Calculated properties

Compound & Symmetry & System & measured & Method & Remark & Result \\
\hline
Li₂NbSe₂ & P4̄m2 & +1.6% (001) biaxial strain & - & r2SCAN & - & N(E) within ~0.2 eV of E_F 0.728 states/eV per atom; energy relative to the unstrained structure 1.850 meV per atom; ⟨σ_∥⟩ (tension positive) 1.011 GPa \\
Ag₂GeNiO₄ & Pmm2 & +2% (001) biaxial strain & - & PBE+U & - & N(E) within ~0.2 eV of E_F 0.237 states/eV per atom; spin polarisation in the vicinity of the Fermi level 33.48 %; maximum spin magnetic moment on a single atom 1.577 μ_B \\
La₂O₆RuTi & P4/mmm & - & - & r2SCAN & - & N(E) within ~0.2 eV of E_F 0.238 states/eV per atom \\
C15 NbCr2 & Fd-3m & +3% biaxial strain in the (001) plane & - & WC & - & N(E) within ~0.2 eV of E_F 1.050 states/eV per atom \\
TiN (titanium nitride) & - & +2% (110) biaxial strain & - & PBE & - & N(E) within ~0.2 eV of E_F 0.445 states/eV per atom; mean carrier speed at the Fermi energy 6.710 10⁵ m/s; energy relative to the unstrained structure 13.10 meV per atom; ⟨σ_∥⟩ (tension positive) 10.58 GPa \\
Mo2TiN3 & P-3m1 & at 1.5 GPa & - & PBE & - & N(E) within ~0.2 eV of E_F 0.490 states/eV per atom \\
TaSe₂ (tantalum diselenide) & - & isolated sheet, under an in-plane biaxial strain of -2% & - & PBE+SOC & - & N(E) within ~0.2 eV of E_F 0.737 states/eV per atom \\
CaCu5-type Co₅La & - & at p = 9 GPa & Co5La (P6/mmm) at ambient pressure: ordered moment = 1.76 μB (for Co, 293 K, time-of-flight neutron powder diffraction) & PBEsol & - & N(E) within ~0.2 eV of E_F 1.523 states/eV per atom; spin polarisation in the vicinity of the Fermi level -72.73 %; maximum spin magnetic moment on a single atom 1.372 μ_B \\
CoCu3 & Pm-3m & - & - & r2SCAN & - & N(E) within ~0.2 eV of E_F 0.428 states/eV per atom; mean carrier speed at the Fermi energy 5.031 10⁵ m/s; spin polarisation in the vicinity of the Fermi level -43.46 %; maximum spin magnetic moment on a single atom 1.740 μ_B \\
GaBi & Pm-3m & - & - & WC & - & N(E) within ~0.2 eV of E_F 0.559 states/eV per atom \\
WSbBr & P-6m2 & on the lattice of WAsBr & - & rev-vdW-DF2 & - & N(E) within ~0.2 eV of E_F 0.713 states/eV per atom \\
FeNi & P6̄m2 & - & Fe0.5Ni0.5 (alloy, Fm-3m): ordered moment = 2.54 μB (single crystal, for Fe, 300 K, disordered, neutron scattering) & rev-vdW-DF2 & - & N(E) within ~0.2 eV of E_F 0.962 states/eV per atom; mean carrier speed at the Fermi energy 3.105 10⁵ m/s; spin polarisation in the vicinity of the Fermi level -46.10 %; maximum spin magnetic moment on a single atom 2.368 μ_B \\
HfTaC2 & P4/mmm & - & HfTaC2 (alloy, Fm-3m): Young's modulus = 523.8 GPa & r2SCAN & - & N(E) within ~0.2 eV of E_F 0.250 states/eV per atom; mean carrier speed at the Fermi energy 8.594 10⁵ m/s; shear modulus (VRH average) 219.5 GPa; Young's modulus (Voigt–Reuss–Hill average) 528.3 GPa; elastic constant C11 578.0 GPa; elastic constant C12 182.3 GPa \\
Sc2PCl3 & P4/mmm & - & - & PBEsol & - & N(E) within ~0.2 eV of E_F 0.314 states/eV per atom \\
Ag₂BeC₂Si & P6̄m2 & - & - & r2SCAN+rVV10 & - & N(E) within ~0.2 eV of E_F 0.250 states/eV per atom \\
Ge (germanium) & - & isolated sheet & - & PBE & - & N(E) within ~0.2 eV of E_F 0.148 states/eV per atom; average in-plane Young's modulus Y_2D 50.16 N/m \\
CuFe₂S₄Sc & P4/mmm & fixed ScCuMn₂S₄ cell & - & PBEsol & - & N(E) within ~0.2 eV of E_F 0.585 states/eV per atom; spin polarisation in the vicinity of the Fermi level 6.81 %; maximum spin magnetic moment on a single atom 2.267 μ_B \\
AgCa₄CdLi₂ & R3̄m & - & - & PBE & - & N(E) within ~0.2 eV of E_F 0.909 states/eV per atom; shear modulus (VRH average) 14.11 GPa; Young's modulus (Voigt–Reuss–Hill average) 36.01 GPa; elastic constant C11 47.80 GPa; elastic constant C12 17.71 GPa; elastic constant C13 14.95 GPa \\
Cl₂LuP₂Ta & R3̄m & at p = 6 GPa & - & PBEsol & - & N(E) within ~0.2 eV of E_F 0.498 states/eV per atom \\
α-tungsten carbide & - & - & - & PBE & - & N(E) within ~0.2 eV of E_F 0.148 states/eV per atom \\
ZrTa3Si4 & Pmm2 & - & - & PBE & - & N(E) within ~0.2 eV of E_F 0.433 states/eV per atom \\
NaAu & Fd-3m & on the lattice of NaIn & - & LDA+SOC & - & N(E) within ~0.2 eV of E_F 0.361 states/eV per atom \\
LaNi₂Si₃ & P6/mmm & +2.4% (0001) biaxial strain & - & PBEsol & - & N(E) within ~0.2 eV of E_F 0.479 states/eV per atom; energy relative to the unstrained structure 12.19 meV per atom; ⟨σ_∥⟩ (tension positive) 5.263 GPa \\
FeMnPt₂ & I4̄m2 & - & - & RPBE & not the ground state & N(E) within ~0.2 eV of E_F 0.735 states/eV per atom; mean carrier speed at the Fermi energy 3.243 10⁵ m/s; spin polarisation in the vicinity of the Fermi level -24.58 %; maximum spin magnetic moment on a single atom 3.516 μ_B \\